According to MACE-MPA-0 (machine-learned potential), NiPtFe (P3m1, #156) (-0.8% biaxial strain in the (11-20) plane) has a strain energy per atom of 1.784 meV atom⁻¹ and a ⟨σ_∥⟩ (tension positive) of -2.693 GPa.

According to PBE+D3, Tl2SbBi (P4/mmm) has a DOS near E_F (about ±0.2 eV) of 0.471 states/eV per atom.

According to Tersoff (force field), ordered Si0.125Ge0.875 (P3m1, #156) (-4.5% uniaxial strain along [0001]) has an average volume per atom of 21.6 Å³ per atom.

According to DFT (LDA), WSnS2Se2 (Cm, #8) (remark: doubtful: it includes the strain energy of another functional's geometry) has a formation enthalpy of -0.37 eV per atom.

According to DFT-PBE, GeSiCSn (P3m1, #156) has a formation enthalpy of 0.39 eV per atom.

At the DFT (r2SCAN) level, rock-salt YN shows a unit-cell parameter a of 4.896 angstrom, a D_calc of 5.824 g/cm^3, an average nearest-neighbor distance ⟨d_NN⟩ of 2.448 angstrom, a d_min(N–first shell) of 2.448 angstrom and a distance from nitrogen to the furthest atom in its first coordination sphere of 2.448 angstrom. Experimentally, YN (Fm-3m) has a = 4.877 Å (NaCl type, 296 K) and a density of 5.9 g/cm³ (cubic, theoretical (fully dense) density).

At the HSEsol level, cubic RuBaO3 (at 4 GPa) (remark: doubtful) shows a net magnetic moment μ of 0.40 μ_B/atom. Experiment gives RuBaO3 (3C cubic perovskite, Pm-3m) at ambient pressure a saturation moment per atom of 0.16 μB.

According to PW91, a sheet of GeSe has an electron affinity (EA) of 3.46 eV.